DFT results

Formula, Space group, Theory, Remark, Result, lab value
VMoO5, P4/n, PBE+U, -, formation enthalpy -2.2 eV atom⁻¹, -
A15 V3Si, -, vdW-DF3-opt2, -, a-axis length 4.671 Å, a = 4.732 Å (diffraction)
ThOS, P4/nmm, rVV10, -, a-axis length 4.011 Å; c 6.843 Å, "a = 3.963, c = 6.746 Å (PbFCl type)"
A15 V3Ir, Pm-3n, optB86b-vdW, -, a-axis length 4.752 Å, a = 4.785 Å (Cr3Si type)
orthorhombic GdFeO3, -, r2SCAN+D4, -, formation enthalpy -2.8 eV atom⁻¹, formation enthalpy -1370 kJ/mol (compiled experimental thermochemistry)
CoF2, P42/mnm, "BEEF-vdW, with its ensemble's spread", -, formation enthalpy -1.9 eV atom⁻¹, "formation enthalpy -666 kJ/mol, or -2.3 eV/atom (tetragonal)"
L12 ScAl3, Pm-3m, RPBE, -, compression modulus 83 GPa, "bulk modulus 91.5 GPa (L12 ordered cubic, 298 K)"
Tl2Cu2SnS4, Ibam, PBE, -, a-axis length 5.317 Å; lattice constant b 11.710 Å; c 13.762 Å, "a = 5.379, b = 11.268, c = 13.413 Å (175 K, diffraction, on the paper's own axes)"
Tl3AsSe3, R3m, revPBE, it relaxed far from the starting structure, theoretical E_g^dir 1.54 eV, band gap 1.3 eV
C15 ScIr2, Fd-3m, PBE, -, formation enthalpy -0.7 eV atom⁻¹, formation enthalpy -0.687 eV per atom (by direct synthesis calorimetry)
1T-HfTe2, -, PBE0, -, theoretical E_g^dir 1.72 eV, -
alpha-WB, I41/amd, r2SCAN, -, formation enthalpy -0.4 eV atom⁻¹, "formation enthalpy -66.1 kJ/mol (tetragonal, 298 K)"
phenacite-type Li2WO4, -, r2SCAN+D4, -, a-axis length 14.338 Å; c 9.573 Å, "a = 14.376, c = 9.616 Å (powder X-ray diffraction)"
CsBa2SnS4Cl, P21/c, r2SCAN, -, "a-axis length 10.072 Å; lattice constant b 8.925 Å; c 12.699 Å; ∠(a, c) 90.85 °", -
rock-salt SrO, Fm-3m, MS2, -, cell volume per atom 17 A^3/atom, "volume 17.19 Å³/atom (298 K, diffraction)"
Heusler Pd2TiIn, -, rVV10, -, spin magnetic moment of Ti 0.00 μB, -
thenardite-type Cd2SiO4, -, revPBE+D3, -, compression modulus 116 GPa, "bulk modulus 119.2 GPa (single crystal, 298 K, single-crystal X-ray diffraction in a diamond-anvil cell to 9.51 GPa)"
TiN, -, vdW-DF2, "the same as without the splitting, since it is a metal in vdW-DF2", ω_max(Γ) with LO-TO splitting 459 cm-1, -
Na2Ti3O7, P21/m, r2SCAN+D4, -, cell volume per atom 12 A^3/atom, volume 12.16 Å³/atom (diffraction)
LiGdF4, I41/a, vdW-DF2, -, theoretical bandgap 4.5 eV, -
beta-FeSO4, -, rVV10, -, spin magnetic moment of Fe 3.30 μB, "FeSO4 (orthorhombic, Cmcm): ordered moment 4.1 μB (for Fe, 4.2 K)"
L12 YPd3, Pm-3m, B3LYP, -, a-axis length 4.168 Å, a = 4.074 Å (AuCu3 I type (L1_2))
Ce3Ga3Ge2O10S3, P-62c, PBE+D3, -, spin magnetic moment of Ce 0.92 μB, -
TiBe12, I4/mmm, r2SCAN+D3, -, cell volume per atom 8 A^3/atom, -